Calculated properties

zirconium cobalt germanide (ZrCoGe) (space group Pnma, orthorhombic), (001) in-plane biaxial strain of +0.5% by DFT-r2SCAN → DOS within ~0.4 eV of E_F 0.669 states/eV per atom, elastic strain energy 0.639 meV atom⁻¹, mean in-plane normal stress in the tension-positive convention 1.276 GPa
calcium silver phosphide (CaAg4P2) (space group Cmmm, orthorhombic) by PET-MAD-S 1.6 (machine-learned potential) → bulk modulus K 77 GPa
intermetallic Ta2FeCu (space group P4/mmm, tetragonal) by PBEsol+SOC → total magnetic moment per atom 0.25 μB/atom
iron(III) selenide (Fe2Se3) (space group R-3, rhombohedral) by DFT-PBEsol → E_form -0.29 eV per atom
Ti2TaNbNi2Al10 (space group I4/mmm, tetragonal) by DFT-r2SCAN → C13 75.48 GPa, C33 231.4 GPa, C44 94.65 GPa, highest spin magnetic moment among all atomic sites 0.593 Bohr magnetons, ν_VRH 0.243, polycrystalline longitudinal elastic wave velocity v_l 6.831 km s⁻¹
Sc3GeN2 (space group P63/mmc), at 6 GPa by PET-MAD-S 1.6 (machine-learned potential) → atomic volume 13.3 Å^3/atom
MnP-type WP (space group Pnma) by RPA@r2SCAN → E_form -0.38 eV per atom
intermetallic FeCoPd6 (space group P4/mmm, tetragonal) by HSE03 → calculated bandgap 0.00 eV
strontium hexafluorotitanate (SrTiF6) (space group Fm-3m, cubic) by PET-OMat-S (machine-learned potential) → bulk modulus K 50 GPa
MnCoPtAu6 (space group Cm) by DFT-r2SCAN → E_form -0.09 eV per atom
CCl2F3I (space group Cmce, orthorhombic), +2.4% strain applied along the [001] axis by r2SCAN+D3(BJ) → atomic volume 21.3 Å^3/atom
intermetallic PtAgCu2Al6 (space group P3m1, trigonal) by DFT-r2SCAN → bulk modulus K 122 GPa
intermetallic V2CrFe (space group Fm-3m, cubic) by DFT-HSE06 → atomic volume 11.6 Å^3/atom
C8H14O4 (space group P1), at 1 GPa by rVV10 → first-shell C bond distance (max.) 1.539 angstrom, relative volume variation -5.644 %
Cs4Li2PBi (space group Amm2, orthorhombic) by WC (remark: doubtful: it includes the strain energy of another functional's geometry) → E_form -0.42 eV per atom
intermetallic V2Ir3Zn (space group P4/mmm, tetragonal), same cell size and shape as V2Au3Zn by DFT-PBEsol → DOS within ~0.4 eV of E_F 0.991 states/eV per atom
SrSnP2O8 (space group C2/m) by DFT-PBEsol → atomic volume 13.3 Å^3/atom; vs observed: SrSnP2O8 (C2/c): volume = 13.23 Å³/atom (293 K, diffraction)
Ba2PtNiS6 (space group Fm-3m), at 1 GPa by DFT-r2SCAN → atomic volume 21.1 Å^3/atom
intermetallic TaMn2Ga (space group P4/mmm, tetragonal) by rMS-RPBEl → E_form -0.20 eV per atom
intermetallic TiGa7 (space group Fm-3m, cubic), same cell size and shape as TiAl7 by DFT-HSE06 → DOS within ~0.2 eV of E_F 0.443 states/eV per atom
Lu2SSe2 (space group Immm, orthorhombic) by WC → m_h* (harmonic average over directions) 0.318 m₀
intermetallic CoPt6Sn (space group P4/mmm, tetragonal), (001) in-plane biaxial strain of +1% by DFT-r2SCAN → DOS within ~0.2 eV of E_F 0.700 states/eV per atom, spin polarization ratio near the Fermi energy -9.98 %, highest spin magnetic moment among all atomic sites 2.438 Bohr magnetons, elastic strain energy 2.367 meV atom⁻¹, mean in-plane normal stress in the tension-positive convention 2.408 GPa
CdSiN2 (space group R-3m, rhombohedral) by DFT-PBEsol → DOS within ~0.2 eV of E_F 0.205 states/eV per atom, mean Fermi speed 2.505 10⁵ m/s
CsRbPtCl4Br2 (space group I-4m2) by HSEsol → calculated bandgap 2.76 eV